DFT results

formula  symmetry  case  theory  remark  result  experiment
orthorhombic BiMoN₃  Cmcm  -  r²SCAN  -  calculated band-gap energy 0.40 eV  -
trigonal HfTi₂SiC₄  P3m1  -  HSE06  -  calculated smallest direct gap 1.546 eV; reciprocal of the direction-averaged inverse hole effective mass 1.176 mₑ  -
tetragonal LaPdGe₂Si  I4mm  +1% biaxial strain parallel to (100)  HISS  -  calculated band-gap energy 0.00 eV  -
monoclinic Cu₂SbAsS₈  C2  -  LDA  -  E_f 0.02 eV per atom  -
tetragonal ordered GaAs₀.₅P₀.₂₅Sb₀.₂₅  I-4  -  HSE06  -  unit cell dimension a 5.742 Å; c lattice constant 11.47 Å; D_calc 5.106 g/cc; mean NN distance 2.445 Å  -
Ag2GeS2Te  Cmc21  -  PET-OMat-S (machine-learned potential)  -  Debye temperature (elastic) 188.2 K  -
tetragonal La₃ZnIn₂  P4/mmm  -  r²SCAN  -  min. optical phonon freq. at Γ (imag. as negative) 59.57 cm⁻¹  -
hexagonal PbSTe  P6₃mc  -  r2SCAN+rVV10  -  min. optical phonon freq. at Γ (imag. as negative) -52.05 cm⁻¹  -
δ-AuSn  -  [11-20] axis strained uniaxially by +1%  PBEsol  doubtful: the k-mesh, or the interpolation on it, may be too coarse  volume 22.6 Å^3/atom  unstrained AuSn (P63/mmc): volume 22.35 Å³/atom (diffraction)
tetragonal Zr₂ZnIn  I4/mmm  -  HSE06  -  calculated band-gap energy 0.00 eV  -
orthorhombic GaAlNAs  Pmn2₁  -  vdW-DF3-opt2  -  DOS within ~0.4 eV of EF 0.077 states/eV per atom  -
CdZn5Te6  R3m  -  r²SCAN  -  reciprocal of the direction-averaged inverse hole effective mass 0.335 mₑ  -
MgCu2Ga  P4/mmm  +1.2% shear strain between [100] and [001]  PBEsol  without LO-TO splitting  highest-frequency Γ mode without LO–TO splitting 304 cm⁻¹  -
tetragonal HfZr₂SiO₈  I-42m  -  r²SCAN  -  reciprocal of the direction-averaged inverse hole effective mass 2.131 mₑ; highest Γ-point phonon frequency of the simulation cell 850.2 cm⁻¹; ΔH_mix relative to Zr₃SiO₈ (I-42m) and Hf₃SiO₈ (I-42m) -0.264 meV per atom  -
orthorhombic Be₂AsN₃  Cmc2₁  -  PBEsol  -  polycrystalline shear wave velocity 5.950 km/s; Debye temperature (elastic) 953.0 K  -
cubic TiCu₂  Fd-3m  -  PBEsol+SOC  -  total magnetic moment per atom 0.57 μB per atom  -